{"formula": "InAlSc₂N₄", "sg": "Cm, no. 8", "xc": "SevenNet-l3i5 (machine-learned potential)", "bulk modulus B [GPa]": 200}
{"formula": "LaKC₂O₆", "sg": "Cm, no. 8", "xc": "MACE-MPA-0+D3(BJ) (machine-learned potential)", "volume [A^3/atom]": 13.9}
{"formula": "ReMoS₄", "sg": "Pmma, no. 51", "case": "2D sheet, thickness of 3 layers", "xc": "PBE+D3(BJ)", "cleaving energy [J m-2]": 0.61}
{"formula": "NiCoFe (100) surface", "sg": "Imm2, no. 44", "case": "slab thickness = 6.2 Å", "xc": "PBE", "average nearest-neighbor distance [Å]": 2.398, "film thickness t from the outermost nuclear positions [Å]": 4.818, "minimum interatomic distance [Å]": 2.338}
{"formula": "InAs", "case": "slab model of the (110) surface, ~9 Å thick, outermost As replaced by N", "xc": "HSE06@PBE", "EA [eV]": 5.18}
{"formula": "WMoO6", "sg": "P4cc", "case": "Ta substituting for W, 1 in 4", "xc": "PBE", "remark": "doubtful: the moment doesn't fit the electron count, so bands are partly filled on this k-mesh", "M_tot per cell [Bohr magnetons]": 0.531, "largest atomic spin magnetic moment [Bohr magnetons]": 0.061}
{"formula": "ZnMgSSe", "sg": "Pmm2, no. 25", "xc": "PBE", "theoretical largest spacing between adjacent energy levels near the Fermi level [eV]": 1.970, "theoretical occupied-unoccupied gap [eV]": 1.970}
{"formula": "NiCoRuGe₆", "sg": "P3m1, no. 156", "xc": "PBE", "lattice parameter along the a axis [Å]": 4.069, "c-axis lattice parameter [Å]": 10.13}
{"formula": "AlGaZnO4", "sg": "Imma", "xc": "r²SCAN", "lattice parameter along the a axis [Å]": 5.760, "lattice parameter b [Å]": 5.835, "c-axis lattice parameter [Å]": 8.220, "calculated density [g/cm^3]": 5.436, "average nearest-neighbor distance [Å]": 1.932, "mean bond length at the Zn site for 4-fold coordination [Å]": 1.961}
{"formula": "PbMgSSe", "sg": "R3m, no. 160", "xc": "HSE06@PBE", "theoretical energy band gap [eV]": 1.30}
{"formula": "Mo (110) surface", "sg": "Im3̄m, no. 229", "case": "slab thickness = 6.6 Å", "xc": "LDA", "workfunction [eV]": 4.99, "experiment": "work function = 4.95 eV ((110) face)"}
{"formula": "WNbO₄", "sg": "Cmmm, no. 65", "xc": "LDA", "volume [A^3/atom]": 11.1}